Calculated properties

Task: estimate the r2SCAN meta-GGA result for RbInS2 in I4/mcm (on the lattice of KInS2).
Answer: computed smallest direct gap 2.791 eV

Task: estimate the HSE06 hybrid DFT result for hexagonal cadmium monosulfide (under uniaxial strain of +2% in the [0001] direction).
Answer: computed smallest direct gap 2.150 eV
In the lab, unstrained CdS (P63mc) shows a band gap of 2.58 eV (at 1.3 K).

Task: estimate the RS-DDH+SOC result for TlInCd2F4Cl2 in I4mm (at 1 GPa).
Answer: computed smallest direct gap 4.073 eV

Q: What does GW (G0W0@r2SCAN) give for Cs₂FBr in R-3m, #166?
A: The computed smallest direct gap is 7.135 eV.

Q: What does HSE06 hybrid DFT give for Ba3Zr2PbO9 in P-3m1 (-0.75% biaxial strain in the (0001) plane)?
A: The computed smallest direct gap is 4.795 eV.

Q: What does GLLB-SC give for CaCd₂Sb₂ (calcium cadmium antimonide) in P-3m1, #164?
A: The computed smallest direct gap is 0.451 eV.

Q: What does DFT-LDA give for AgBiSCl2 in Cmcm?
A: The computed smallest direct gap is 0.947 eV.

Task: estimate the DD-RSH-CAM result for silicon(IV) selenide in I-42d, #122 (pressurized to 3 GPa).
Answer: computed smallest direct gap 3.176 eV

Q: What does SCAN give for ScGa₂AlO₆ (scandium gallium aluminum oxide) in R-3, #148?
A: The computed smallest direct gap is 4.551 eV.

Q: What does WC give for Sr₂InO₃Cl in P4/nmm, #129?
A: The computed smallest direct gap is 2.881 eV.

Q: What does r2SCAN meta-GGA give for Zn3Al2O6 in R3m?
A: The computed smallest direct gap is 2.235 eV.

Q: What does evGW0@r2SCAN give for Ba₃SrNb₂O₉ (barium strontium niobium oxide) in P-3m1, #164 (under uniaxial strain of +1% in the [11-20] direction)?
A: The computed smallest direct gap is 4.912 eV.